Q: What does SevenNet-l3i5+D3(BJ) (machine-learned potential) give for MgCdSn2O6 in R3 (remark: without LO-TO splitting)?
A: The top optical phonon is 615 cm⁻¹.

Q: What does LAK give for WGeSi in I4mm (+1.5% biaxial strain in the (001) plane)?
A: The density of states within about 0.2 eV of the Fermi level is 0.082 states/eV per atom, the energy relative to the unstrained cell is 9.283 meV/atom and the mean in-plane stress, positive in tension is 6.790 GPa.

Q: What does rev-vdW-DF2 give for Sb2S3 in R-3m?
A: The volume is 24.3 Å³ per atom.
Experiment gives Sb2S3 (Pnma) a volume of 24.41 Å³/atom (diffraction).

Task: estimate the r2SCAN+rVV10 result for rutile nickel difluoride in P4₂/mnm (ε_biax = +1.6% in the (001) plane).
Answer: theoretical smallest direct gap 2.984 eV
In experiments on unstrained NiF2 (P42/mnm), the band gap is 9.0 eV.

Q: What does GGA-PBEsol give for rhombohedral ZrMoN₂ in R-3m (+1.8% shear deformation between [11-20] and [0001])?
A: The density of states within about 0.2 eV of the Fermi level is 0.551 states/eV per atom and the mean Fermi velocity is 4.747 10⁵ m/s.

Task: estimate the GGA-PBEsol result for monoclinic ScCu₂InO₄ in C2/m.
Answer: mean electron mass 0.52 electron masses

Q: What does GW (G0W0@PBE) give for zinc-blende GaP in F-43m?
A: The theoretical smallest direct gap is 2.343 eV.
When it is measured, the smallest direct gap is 2.88 eV.

Task: estimate the GGA-PBE result for an atomically thin sheet of WRe₂S₃Se₃ (under an in-plane biaxial strain of +1%).
Answer: energy relative to the unstrained cell 2.425 meV/atom and mean in-plane stress, positive in tension 1.258 N/m

Task: estimate the LDA result for tetragonal Cs₂RbTaO₈ in I-42m (+3% biaxial strain parallel to (001), zero out-of-plane strain).
Answer: mean electron mass 1.12 electron masses

Task: estimate the r2SCAN+rVV10 result for WMoTe4 in P-6m2.
Answer: lowest optical phonon at the zone centre (negative if imaginary) 21.98 cm⁻¹

Task: estimate the GGA-PBE result for rhombohedral Mg₂SiGeO₆ in R3 (remark: without LO-TO splitting).
Answer: top optical phonon 745 cm⁻¹

Task: estimate the GGA-PBE result for hexagonal Ti₄GaC₂Bi in P-6m2 (-0.75% [0001] uniaxial strain).
Answer: density of states within about 0.2 eV of the Fermi level 0.480 states/eV per atom, energy relative to the unstrained cell 0.495 meV/atom and uniaxial stress, positive in tension -1.480 GPa

Q: What does PET-OMat-S (machine-learned potential) give for cubic AgSe in F-43m?
A: The volume is 26.5 Å³ per atom.

Task: estimate the SevenNet-l3i5 (machine-learned potential) result for orthorhombic Ta₂O₅ (tantalum(V) oxide) in Pmmn.
Answer: energy relative to the C2/m structure -104.7 meV/atom

Q: What does PW91 give for orthorhombic Ga₃AlP₄ in Amm2 (ε_biax = +1% in the (001) plane)?
A: The hole mass (harmonic mean over directions) is 0.221 m_e, the energy relative to the unstrained cell is 1.766 meV/atom and the mean in-plane stress, positive in tension is 1.304 GPa.

Q: What does GGA-PBEsol give for tetragonal BiCuSeO in P4/nmm (at 10 GPa)?
A: The theoretical band gap is 0.48 eV.
In experiments on BiCuSeO (tetragonal ZrCuSiAs type, P4/nmm) at ambient pressure, the band gap is 0.8 eV (powder, 300 K, UV-Vis diffuse reflectance).

Task: estimate the GGA-PBE result for KLiTa2O6 in Pmm2 (+0.8% uniaxial strain along [010]) (remark: doubtful).
Answer: hole mass (harmonic mean over directions) 1.701 m_e

Task: estimate the rigid-ion Morse (force field) result for orthorhombic TiSi₂O₆ in C222 (P2 site ordering, fraction of unlike pairs = 67%).
Answer: volume 15.5 Å³ per atom

Q: What does optB88-vdW give for orthorhombic Zr₂W₃Ti₃Si₈ in Pmm2 (+1.5% [001] uniaxial strain)?
A: The theoretical band gap is 0.00 eV.

Q: What does PBE+U give for Na2MnFeF6 in P4/mbm?
A: The energy of formation is -2.84 eV per atom.

Q: What does rev-vdW-DF2 give for WTaSe3Te in P3m1 (+2.4% biaxial strain in the (0001) plane)?
A: The volume is 23.3 Å³ per atom.

Q: What does rigid-ion Morse (force field) give for cubic barium titanium oxide in Pm-3m (+1% [001] uniaxial strain)?
A: The energy relative to the unstrained cell is 0.512 meV/atom and the uniaxial stress, positive in tension is 1.269 GPa.

Q: What does GGA-PBEsol give for SiO2 in P213 (-2.4% uniaxial strain along [110])?
A: The mean electron mass is 0.54 electron masses.
When SiO2 (amorphous) is measured, the electron mass is 0.5 m_e (film, tunnelling effective mass, thermally grown thin oxide, Fowler-Nordheim tunnelling).

Q: What does GFN1-xTB (tight binding) give for an atomically thin sheet of MoSe₂ (molybdenum(IV) selenide) (under an in-plane biaxial strain of -3%)?
A: The theoretical smallest direct gap is 1.668 eV.